compound & space group & system & expt. & functional & remark & result \\
\hline
orthorhombic perovskite lanthanum gallium oxide & - & - & static permittivity 25 (single crystal) & BLYP & - & static dielectric constant 32.6 \\
AgAlTe2 & I-42d & - & volume 29.31 Å³/atom (diffraction) & r2SCANh & - & volume 30.6 Å³/atom \\
cubic titanium(IV) bromide & - & - & formation enthalpy -619 kJ/mol, or -1.28 eV/atom (cubic) & DFT-HSE06 & - & formation energy -1.36 eV/atom \\
triclinic Na2Be4(B2O5)(BO3)2 & P1 & - & - & r2SCAN+rVV10 & - & lattice constant a 8.825 Å; lattice constant b 12.637 Å; lattice constant c 15.195 Å; cell angle α 90.00 degrees; cell angle β 89.99 degrees; cell angle γ 69.46 degrees \\
monoclinic YCd4O(BO3)3 & Cm & - & - & PBE+D3 & - & calculated band gap 2.09 eV \\
BaMn2As2 & I4/mmm & - & - & revPBE+D3 & in its own antiferromagnetic order & magnetic moment 0.00 μB/atom \\
halite (table salt) & - & - & C44 12.6 GPa (rock-salt, single crystal, 293 K), C66 12.8 GPa (single crystal) & vdW-DF-cx & - & elastic constant C33 54.7 GPa; elastic constant C44 12.0 GPa; elastic constant C66 12.0 GPa \\
triclinic Cs2In2(Te4O10)(TeO3)2 & P-1 & - & - & optB86b-vdW & - & lattice constant a 5.831 Å; lattice constant b 7.747 Å; lattice constant c 11.247 Å; cell angle α 79.55 degrees; cell angle β 89.38 degrees; cell angle γ 68.87 degrees \\
cotunnite (lead dichloride) & Pnma & - & volume 25.91 Å³/atom (diffraction) & vdW-DF3-opt2 & - & volume 25.9 Å³/atom \\
tetragonal K3NaSn3Se8 (potassium sodium tin selenide) & P4/nbm & - & - & r2SCAN, corrected for spin-orbit coupling & - & formation energy -0.92 eV/atom \\
LiI & Fm-3m & - & refractive index 1.96 (at 470 nm, Eu-activated) & B3LYP & of the electrons alone, at long wavelengths & refractive index 1.91; birefringence 0.000 \\
rutile MnF2 & P42/mnm & - & - & DFT (LDA) & - & highest phonon at Γ with LO-TO splitting 490 cm⁻¹ \\
fluorite-type yttrium(II) hydride & - & - & volume 12.02 Å³/atom (diffraction) & PET-OMat (a learned potential that was trained on PBE), at its own relaxed structure and not DFT's & - & volume 11.8 Å³/atom \\
rock-salt hafnium mononitride & Fm-3m & - & a = 4.53 Å (cF8, powder, made by milling Hf in nitrogen) & DFT-r2SCAN & - & lattice constant a 4.525 Å \\
monoclinic RbPb2Cl5 (rubidium lead chloride) & P2_1/c & r2SCAN+rVV10 optimized structure & band gap 4.83 eV (monoclinic) & CAM-B3LYP & - & calculated least direct gap 7.52 eV \\
orthorhombic AgVO2(IO3)2 & Pccn & geometry optimized with r2SCAN & - & HSE06 with spin-orbit coupling & - & calculated least direct gap 2.67 eV \\
hexagonal CeCo3B2 (cerium cobalt boride) & P6/mmm & - & - & PBE+D3 & - & formation energy -0.53 eV/atom \\
hexagonal K3SmGa3B12S12I & P6_322 & - & a = 12.921, c = 9.318 Å (293 K, diffraction) & r2SCAN-L & - & lattice constant a 12.905 Å; lattice constant c 9.314 Å \\
reedmergnerite (NaSi3BO8) & - & - & - & rVV10 & - & isotropic shear modulus 47.6 GPa; isotropic Young's modulus 118 GPa; isotropic Poisson's ratio 0.242; elastic constant C11 213 GPa; elastic constant C12 16.3 GPa; elastic constant C13 50.5 GPa \\
D024 HfPd3 & P6_3/mmc & - & volume 15.57 Å³/atom (diffraction) & LAK & - & volume 16.6 Å³/atom \\
trigonal bismuth telluride iodide (BiTeI) & P3m1 & r2SCAN+rVV10 optimized structure & band gap 0.38 eV & G0W0@HSE06 & - & calculated band gap 1.93 eV \\
bismite (bismuth trioxide) & - & - & Debye temperature 316 K (α) & BEEF-vdW & - & longitudinal speed of sound 3.01 km/s; transverse speed of sound 1.76 km/s; Debye temperature 219 K \\
tetragonal KAg2SbS4 & I-42m & r2SCAN+rVV10 optimized structure & - & CAM-B3LYP & - & calculated least direct gap 4.85 eV \\
Ni3S4 & Fd-3m & - & a = 9.48 Å & PBE0 & - & lattice constant a 9.614 Å \\
argyrodite-type Ag8SiS6 & Pna2_1 & - & - & DFT-r2SCAN & it relaxed far from the starting structure & formation energy -0.30 eV/atom \\
monoclinic Zn2MoO4(SeO3) & P2_1 & geometry optimized with r2SCAN & - & B3LYP & it relaxed far from the starting structure & calculated band gap 5.63 eV \\
B20 manganese silicide & P2_13 & - & a = 4.56 Å (cubic) & DFT-PBEsol & - & lattice constant a 4.474 Å \\
Mo2BC & Cmcm & - & Debye temperature 529 K (complex orthorhombic, calorimetric, nominal composition) & DFT-r2SCAN & - & longitudinal speed of sound 8.30 km/s; transverse speed of sound 4.76 km/s; Debye temperature 721 K \\
2H-tin(IV) sulfide & - & - & formation enthalpy -40 kcal/mol (berndtite) & r2SCAN+rVV10, corrected for spin-orbit coupling & - & formation energy -0.52 eV/atom \\
orthorhombic chromous orthosilicate (Cr2SiO4) & Fddd & - & a = 5.701, b = 9.585, c = 11.165 Å (diffraction, on the paper's own axes) & r2SCAN+D3 & D3 may have made this false & lattice constant a 5.673 Å; lattice constant b 9.500 Å; lattice constant c 11.091 Å \\
cubic cadmium(II) telluride & - & - & highest zone-centre phonon 141 cm⁻¹ (Raman scattering) & vdW-DF3-opt2 & without LO-TO splitting & highest zone-center phonon 138 cm-1 \\
hexagonal copper monoselenide & - & - & formation enthalpy -39.5 kJ/mol, or -0.205 eV/atom (298 K) & r2SCAN+rVV10 & - & formation energy -0.17 eV/atom \\